DFT results

* Fr2NiCl6 (space group Fm-3m), (110) surface, 10.9 Å film: HSE06 hybrid DFT valence band maximum below the vacuum level 7.5 eV
* tetragonal Sr2PdAg3Sb4 (space group P-4m2, #115), neutral silver on the antimony site (site 3 of 3), 40-atom cell: TASK average DOS within approximately ±0.4 eV of the Fermi level 0.320 states/eV per atom
* LaCo2Ga5 (space group Immm), (100) surface, 9.9 Å film: SevenNet-l3i5 (machine-learned potential) surface energy σ 1.1 J/m2
* AuSb2S2, substitutional tellurium impurity at the antimony site (5-fold site) in a sheet, 1 in 8: DFT-LDA (remark: doubtful: it includes the strain energy of another functional's geometry) substitution energy 1.2 eV
* PbAlO3 (space group Pm-3m): MACE-MPA-0 (machine-learned potential) isotropic shear modulus μ (Hill approximation) 64.04 GPa, isotropic Young's modulus in the Voigt–Reuss–Hill (VRH) scheme 165.8 GPa, elastic stiffness coefficient c11 198.2 GPa, elastic stiffness coefficient c12 102.6 GPa, elastic stiffness coefficient c44 77.91 GPa, Poisson's ratio from the Hill-averaged bulk and shear moduli 0.294
* La3Au2As4, slab model of the (010) surface, about 8 Å thick (on the ordered crystal's own axes), with Sb for the outermost As: DFT (PBEsol) mean nearest-neighbour distance 2.702 Å, thickness excluding van der Waals radii 7.322 Å, substituent–host NN distance in the slab 2.713 Å
* Sr2PbSnO6 (space group P21/c), (010) surface, 5.9 Å film: HISS valence band maximum below the vacuum level 6.7 eV
* HfTa2MoC4 (space group C2/m), (010) surface, 4.7 Å film: DFT (PBEsol) work function Φ 4.1 eV
* FeCo5Al6 (space group Cmmm), neutral B interstitial, 36-atom cell: r²SCAN+rVV10 average DOS within approximately ±0.4 eV of the Fermi level 0.296 states/eV per atom
* orthorhombic ZrSSe (space group Pmn21, #31): rVV10 calculated energy gap 0.6 eV [experiment: ZrSSe (alloy, P-3m1): band gap 1.32 eV (optical absorption)]
* trigonal Ni5AgIn9 (space group P31m, #157), substitutional cadmium impurity at the indium site (next to 1 Ag, 6 In and 4 Ni), 11.1% Cd: SCAN+rVV10 average DOS within approximately ±0.4 eV of the Fermi level 0.322 states/eV per atom
* Zr2Nb2WC5 (space group Cm), Lu substituting for Zr (site 2 of 2), 1 in 6: r²SCAN+SOC average DOS within approximately ±0.4 eV of the Fermi level 0.293 states/eV per atom
* tetragonal BaMg8Al4 (space group I4/mmm, #139): r2SCAN meta-GGA lattice constant a 10.04 Å, c-axis length 5.787 Å
* trigonal Li9MgCo2O3 (space group P-3m1, #164): vdW-DF2 average DOS within approximately ±0.4 eV of the Fermi level 0.501 states/eV per atom, electron spin polarization in an energy window around E_F -89.73 %, maximum local spin moment 1.660 Bohr magnetons
* Sc2SnN (space group P63/mmc): PET-OMat-S (machine-learned potential) enthalpy of formation -1.3 eV atom⁻¹
* tetragonal Ta2Ru3Al (space group P4/mmm, #123), (101) slab, 11.8 Å film: optB88-vdW (remark: doubtful: it includes the strain energy of another functional's geometry) surface energy σ 3.1 J/m2
* trigonal TiVMo2N4 (space group P3m1, #156): r2SCAN meta-GGA cell volume per atom 10 Å³ per atom
* monoclinic Ta2NbW4 (space group Cm, #8), neutral niobium on the tantalum site (14-fold site), 28-atom cell: r2SCAN meta-GGA mean radial shift ⟨Δr⟩ of the defect's first neighbours (negative if inward) 0.002 Å, maximum host-atom displacement 0.010 Å
* trigonal RbMgRhCl6 (space group P312, #149), (11-20) slab, 6.2 Å film: DFT (PBEsol) EA 5.8 eV
* cubic WAl12 (space group Im-3, #204), substitutional zinc impurity at the aluminum site, 1 in 24: TM average DOS within approximately ±0.4 eV of the Fermi level 0.387 states/eV per atom
* monoclinic YAgS2 (space group C2, #5), (100) slab, 13.3 Å film: r²SCAN+D3(BJ)-ATM valence band maximum below the vacuum level 6.3 eV
* CuBiSeTe, neutral selenium on the tellurium site in a sheet, 32-atom cell: HSE06 hybrid DFT EA 4.6 eV
* trigonal SrBi2O6 (space group P-31m, #162), (11-20) slab, 5.6 Å film: HSE06@PBE calculated E_g^dir 2.468 eV
* tetragonal Zr2WSi2 (space group P4/mbm, #127), neutral vacant silicon site, 30-atom cell: DFT (PBEsol) average DOS within approximately ±0.4 eV of the Fermi level 0.461 states/eV per atom
* tetragonal MnSe (space group P4/nmm, #129), substitutional antimony impurity at the manganese site, 1 in 16: PBEsol+DMFT long-time d-shell moment in the paramagnet (maximum over sites) 4.076 Bohr magnetons, largest instantaneous d-electron local moment 4.161 Bohr magnetons
* natisite-type Na2TiGeO5: DFT (PBEsol) calculated maximum gap around the Fermi energy 3.406 eV, calculated energy separation between the highest filled and lowest empty states 3.406 eV
* orthorhombic Ca2In3 (space group Fdd2, #43), (100) slab, 5.4 Å film: r2SCAN meta-GGA work function Φ 3.4 eV
* hexagonal Nb2PdAl3 (space group P63/mmc, #194): mTASK calculated energy gap 0.0 eV
* cubic Ba2Au (space group Fd-3m, #227), (110) slab, 11.6 Å film: r2SCAN meta-GGA surface energy σ 0.4 J/m2
* monoclinic IrSbP (space group P21/c, #14): HSE06 hybrid DFT enthalpy of formation -0.7 eV atom⁻¹
* orthorhombic ZrIBr2 (space group Cmcm, #63), substitutional selenium impurity at the bromine site, 1 in 16: HSE06+D3(BJ) average DOS within approximately ±0.4 eV of the Fermi level 0.081 states/eV per atom
* hexagonal Ca5Mg (space group P-62m, #189), neutral vacant magnesium site, 36-atom cell: HSEsol average DOS within approximately ±0.4 eV of the Fermi level 0.862 states/eV per atom